Crystal  Space group  System  Functional  Calculated band-gap energy [eV]  measured
Ti₂NbCu₃  P3m1, No. 156  at a pressure of 15 GPa  AM05  0.0  -
B1 rubidium chloride  -  -  GGA-PBE  5.1  band gap 8.5 eV
Ba2ZrTiO6  P4/mmm  +3% uniaxial strain along [110], other dimensions held  optB88-vdW  1.7  unstrained Ba2ZrTiO6 (alloy, Pm-3m): band gap 3.3 eV (diffuse reflectance)
ZrHf3Si4  Pmm2  at 12 GPa  vdW-DF2  0.0  -
ZnSnO₂  P4mm, No. 99  at a pressure of 2 GPa  B3LYP  2.5  -
MoVTe₂Se₂  P3m1, No. 156  biaxially strained by +1% in the (0001) plane  rev-vdW-DF2  0.0  -
Mg2SnGeO6  R3  -  HSE06@PBE  4.6  -
W₂S₃Se  Cm, No. 8  [010] axis strained uniaxially by -1%  GGA-PBE  0.9  -